DFT results

formula & space group & case & functional & remark & result & lab value \\
\hline
Ag₂Cs₄AsSb & Amm2 & - & MACE-MPA-0+D3(BJ) (machine-learned potential) & - & mean atomic volume 38.0 Å^3/atom & - \\
FeNi₂ & P2/m & sheared by +1.8% between the [010] and [001] axes & PBEsol & - & mean density of states in a window of roughly ±0.2 eV centred on E_F 0.925 states/eV per atom; spin polarization near the Fermi level -63.08 %; highest spin magnetic moment among all atomic sites 2.593 Bohr magnetons; strain energy 0.835 meV/atom; shear stress 1.389 GPa & - \\
Ga₂CdCoSr & P4/mmm & cell parameters taken from SrCoZnGa₂ & r2SCAN & doubtful: the cells may be in different spin or electronic states, so their differences needn't come from the stated change & reflectivity at 589 nm 49.50 %; refractive index at 589 nm 4.249; Im(ñ) at 589 nm 2.471; refractive index at 193 nm 1.162; Im(ñ) at 193 nm 1.949 & - \\
Bi₃Sc₄S & Cmmm & - & PBEsol & - & mean density of states in a window of roughly ±0.2 eV centred on E_F 0.449 states/eV per atom; Hill-averaged shear modulus G_H 37.88 GPa; Young's modulus E in the Hill approximation 96.56 GPa; ν (Hill average) 0.275; longitudinal acoustic velocity (polycrystalline average) 4.085 km/s; shear sound speed (polycrystalline) 2.277 km/s & - \\
SiSe₂ & P2₁/c & -2% uniaxial deformation along [010] & MACE-MPA-0 (machine-learned potential) & - & mean atomic volume 28.7 Å^3/atom & unstrained SiSe2 (Ibam): volume = 28.25 Å³/atom (diffraction) \\
MnZr₂ & I4/mmm & - & LDA (VWN) & - & mean density of states in a window of roughly ±0.2 eV centred on E_F 1.442 states/eV per atom; ⟨v_F⟩ 2.337 10⁵ m/s & - \\
TaBiBa₂O₆ & C2/m & - & r2SCAN & - & formation energy from the elements -2.82 eV/atom & - \\
PdSrCl₆ & R-3m & - & GLLB-SC & - & directionally averaged hole effective mass (harmonic mean) 2.394 m₀ & - \\